{"compound": "NiPdPtCo", "space_group": "Pmmm, #47", "method": "PBE", "volume [Å³ per atom]": 13.4}
{"compound": "Al₂PbS₄", "space_group": "Cccm, #66", "system": "-2% equibiaxial strain in (001)", "method": "PBEsol", "volume [Å³ per atom]": 21.9}
{"compound": "TiZrMn₂O₆", "space_group": "R3, #146", "system": "-1.5% equibiaxial strain in (0001)", "method": "SevenNet-0 (machine-learned potential)", "volume [Å³ per atom]": 11.8}
{"compound": "TaYO₄", "space_group": "P4̄m2, #115", "measured": "TaYO4 (P2/c): volume 12.21 Å³/atom (diffraction)", "method": "LDA", "volume [Å³ per atom]": 11.0}
{"compound": "TaFePb₂O₆", "space_group": "P4/mmm, #123", "system": "+0.8% equibiaxial strain in (001)", "method": "PET-OMat-S (machine-learned potential)", "remark": "not the ground state", "volume [Å³ per atom]": 13.3}
{"compound": "Al₂NP", "space_group": "Pmc2₁, #26", "method": "PBE+D4", "volume [Å³ per atom]": 14.6}
{"compound": "monoclinic Cu₂GeS₃", "space_group": "Cc, #9", "system": "+2% equibiaxial strain in (001)", "method": "CHGNet 0.3.0 (machine-learned potential)", "volume [Å³ per atom]": 18.9}
{"compound": "Ta2WCN2", "space_group": "Amm2", "system": "+0.8% biaxial strain in the (100) plane", "method": "PBE", "volume [Å³ per atom]": 11.0}
{"compound": "La2RuTiO6", "space_group": "Fm-3m", "system": "at 10 GPa", "method": "PET-OMat-S (machine-learned potential)", "volume [Å³ per atom]": 11.8}
{"compound": "C40 VSi2", "space_group": "P6422", "system": "-0.8% uniaxial strain along [11-20]", "measured": "unstrained VSi2 (P6422): volume 12.82 Å³/atom (diffraction)", "method": "PBE", "volume [Å³ per atom]": 12.8}
{"compound": "AlIn₂N₃", "space_group": "Cmc2₁, #36", "system": "+0.75% equibiaxial strain in (100)", "method": "PBEsol+D3", "volume [Å³ per atom]": 13.7}
{"compound": "YSbTeSe", "space_group": "R3m, #160", "method": "LDA", "volume [Å³ per atom]": 28.0}